DFT results

With r2SCAN, we obtain for ordered Ta₀.₂₅Nb₀.₇₅P [C2, #5] a calculated band-gap energy of 0.00 eV. Calculations on Mg₂AlTaO₆ [Fm3̄m, #225] with PBEsol+U yield a calculated band-gap energy of 1.67 eV. With PBEsol, we obtain for CrReS₆ [P4/m, #83] a calculated band-gap energy of 0.00 eV. Calculations on YSc₂InN₄ [R3̄m, #166] with HSE06 yield a calculated band-gap energy of 1.72 eV. With HSE06@PBE, we obtain for alpha-PbO2-type germanium dioxide a calculated band-gap energy of 3.63 eV. Experiment gives GeO2 (amorphous) an optical gap of 5.6 eV (absorption edge, fused glass). Calculations on Sn₂GeSiO₈ [Cmm2, #35] (under biaxial strain of -3.6% in the (010) plane) with PBE yield a calculated band-gap energy of 2.02 eV. With LDA, we obtain for L12 GaNi₃ a calculated band-gap energy of 0.00 eV. As measured, it has a band gap of 0 eV (Cu3Au type, a metal, no gap). Calculations on AlB₄N₄P [Cm, #8] (at p = 7.5 GPa) with HSE06@PBE yield a calculated band-gap energy of 0.96 eV. Calculations on Ca₅Ga₂As₆ [Pbam, #55] (under biaxial strain of +1.2% in the (100) plane) with PBE0 yield a calculated band-gap energy of 1.47 eV. Calculations on Si3CO8 [Cmmm] with revPBE+D3(BJ) yield a calculated band-gap energy of 2.07 eV. Calculations on PbZnI₄ [P3m1, #156] (at the lattice parameters of PbCdI₄) with PBE0@PBE yield a calculated band-gap energy of 2.92 eV. With PBEsol, we obtain for ordered Hf₀.₇₅Zr₀.₂₅S₂ [Amm2, #38] a calculated band-gap energy of 0.59 eV. With PBE, we obtain for Sc2InGaN4 [Pmmm] a calculated band-gap energy of 0.21 eV. With mBJ, we obtain for 33R-silicon carbide [R3m, #160] a calculated band-gap energy of 2.93 eV. Experiment gives it a band gap of 3.0 eV (33R, 4.2 K). Calculations on IrO2 [P42/mnm] (+0.75% biaxial strain in the (001) plane) with PBEsol yield a calculated band-gap energy of 0.00 eV. Experiment gives unstrained IrO2 (rutile, P42/mnm) a band gap of 0 eV (metallic, no gap). Calculations on PbSi₅C₅Sn [P3, #143] with HSE06@PBE yield a calculated band-gap energy of 1.85 eV. With PBE, we obtain for Lu₃LaB [Pm3̄m, #221] a calculated band-gap energy of 0.00 eV. Calculations on LaSO [Cmce] (-1.5% uniaxial strain along [100]) with PBEsol+D3(BJ) yield a calculated band-gap energy of 1.43 eV. As measured, LaSO (Cmce) has an optical gap of 2.56 eV (the onset of absorption within the sulphur pairs, at an unstated temperature, by diffuse reflectance, on a powder). With HSE06, we obtain for ordered Zr₀.₅Hf₀.₅O₂ [P4̄m2, #115] a calculated band-gap energy of 5.96 eV. Calculations on In₃P₂As [C222, #21] ([010] axis strained uniaxially by +1.5%) with AM05 (remark: doubtful: the gap is so narrow that the bands may be crossed or inverted) yield a calculated band-gap energy of 0.11 eV. With GFN1-xTB (tight binding), we obtain for GeSi₈C₃ [Cm, #8] a calculated band-gap energy of 0.00 eV. Calculations on BaSrZr₂O₆ [Amm2, #38] with WC yield a calculated band-gap energy of 3.17 eV. With HSEsol, we obtain for ottemannite Sn2S3 [Pnma] (+3% biaxial strain in the (010) plane) a calculated band-gap energy of 1.28 eV. As measured, unstrained Sn2S3 (Pnma) has a band gap of 1.14 eV (powder, optical measurement). With PBE, we obtain for Al₈C₃Sn₃ [C2/m, #12] (at p = 7.5 GPa) a calculated band-gap energy of 0.00 eV. Calculations on germanium telluride [P6₃/mmc, #194] with PBEsol (remark: doubtful: the gap is so narrow that the bands may be crossed or inverted) yield a calculated band-gap energy of 0.11 eV. Experimentally, GeTe (amorphous) has an optical gap of 0.7 eV (298 K, Tauc gap). Calculations on Ge₆TeSe₅ [Cm, #8] ([001] axis strained uniaxially by +2.4%) with HSE06@PBE (remark: doubtful: the k-points may have missed a band edge, or a crossing of bands) yield a calculated band-gap energy of 0.72 eV. With r2SCAN, we obtain for In2Sc3N5 [R-3m] a calculated band-gap energy of 1.08 eV. With PBE0, we obtain for wurtzite cadmium oxide [P6₃mc, #186] (under biaxial strain of +2% in the (0001) plane) a calculated band-gap energy of 1.82 eV. Experimentally, CdO (Fm-3m) has an optical gap of 2.29 eV (polycrystal, direct, Burstein-shifted, electron concentration 0.9 to 1.6e20 cm-3, photocurrent quantum yield spectra). Calculations on W2Mo2SeS7 [Cm] (+3% biaxial strain in the (100) plane) with HSEsol yield a calculated band-gap energy of 0.71 eV. Calculations on Fe₃Al₃Te₄O₄ [R3m, #160] with PBE yield a calculated band-gap energy of 0.00 eV. With r2SCAN, we obtain for magnesioferrite (magnesium ferrite) (remark: not the ground state) a calculated band-gap energy of 0.62 eV. With HSE06@PBE, we obtain for lithium niobite (LiNbO₂) (under biaxial strain of +1% in the (0001) plane) a calculated band-gap energy of 2.30 eV.